{"formula": "lucabindiite (KAs4O6Cl)", "xc": "SCAN+rVV10", "atomic volume [Å³ per atom]": 17.3, "experimental value": "volume = 17.68 Å³/atom (diffraction)"}
{"formula": "intermetallic Cu6AuAl", "sg": "P-6m2, No. 187", "xc": "r²SCAN+D4", "remark": "doubtful", "average DOS within approximately ±0.2 eV of the Fermi level [states/eV per atom]": 0.235}
{"formula": "In4SnS3 (indium tin sulfide)", "sg": "I4/mmm, No. 139", "xc": "PET-MAD-S 1.6 (machine-learned potential)", "frequency of the lowest Γ-point optical mode (negative values denote imaginary frequencies) [cm-1]": -56.09}
{"formula": "ordered Cd0.75Hg0.25Se", "sg": "Pm-3m, No. 221", "xc": "SevenNet-0 (machine-learned potential)", "highest phonon frequency at q = 0 for the cell used in the calculation [cm-1]": 142.1}
{"formula": "VMoN (vanadium molybdenum nitride)", "sg": "P4/nmm, No. 129", "xc": "PET-MAD-S 1.6 (machine-learned potential)", "formation enthalpy [eV/atom]": -0.75}
{"formula": "PdCu4Sb (palladium copper antimonide)", "sg": "F-43m, No. 216", "xc": "MACE-MPA-0 (machine-learned potential)", "compression modulus [GPa]": 110}
{"formula": "YNbO4 (yttrium niobium oxide)", "sg": "I41/amd, No. 141", "xc": "PET-MAD-S 1.6 (machine-learned potential)", "compression modulus [GPa]": 132}
{"formula": "W2C (tungsten carbide)", "sg": "I4/mcm, No. 140", "xc": "DFT-r2SCAN", "average DOS within approximately ±0.2 eV of the Fermi level [states/eV per atom]": 0.484}
{"formula": "Al2Si2O7", "sg": "C2/m", "case": "on the lattice of Sc2Si2O7", "xc": "DFT-HSE06", "computed smallest valence-to-conduction band gap at the same k-point [eV]": 5.547}
{"formula": "Ru4HfSi3", "sg": "Im-3m", "xc": "PET-OMAD-S (machine-learned potential)", "formation enthalpy [eV/atom]": -0.75}
{"formula": "CdGaAlSSe3", "sg": "P1, No. 1", "xc": "DFT-HSE06", "atomic volume [Å³ per atom]": 25.5}
{"formula": "intermetallic MnPt8", "sg": "I4/mmm, No. 139", "xc": "DFT-HSE06", "average DOS within approximately ±0.2 eV of the Fermi level [states/eV per atom]": 0.552, "near-E_F spin polarization [%]": 1.20, "maximum spin magnetic moment on a single atom [μB]": 4.324}
{"formula": "CuPt2Si (copper platinum silicide)", "sg": "C2/m, No. 12", "xc": "DFT-r2SCAN", "computed bandgap energy [eV]": 0.00}
{"formula": "LaPdMnGe2", "sg": "I-4m2", "xc": "AM05+SOC", "magnetization M [Bohr magnetons per atom]": 0.77}
{"formula": "Li2SiSe3", "sg": "Cc", "xc": "DFT (LDA)", "remark": "doubtful", "m_h* (harmonic average over directions) [m₀]": 0.643}
{"formula": "intermetallic MgPd2Al", "sg": "Fm-3m, No. 225", "xc": "MS2", "average DOS within approximately ±0.2 eV of the Fermi level [states/eV per atom]": 0.378}